Computed values

rhombohedral ordered Mg0.5Zn0.5O (R-3m), +1% uniaxial strain along [0001] by HSEsol => calculated min. direct gap 3.945 eV; vs experiment: Mg0.5Zn0.5O (alloy, P63mc): band gap = 4.5 eV (film)
rhombohedral CdSnSbBi (R3m) by r²SCAN => mean density of states in a window of roughly ±0.2 eV centred on EF 0.504 states/eV per atom
monoclinic VPt2Te6 (C2/m) by PBE+D3(BJ) => mean bond length between the Te site and its 3 nearest neighbours 2.707 angstrom
orthorhombic CoNiSi2 (Pmn21) by GGA-PBE => mean density of states in a window of roughly ±0.2 eV centred on EF 0.313 states/eV per atom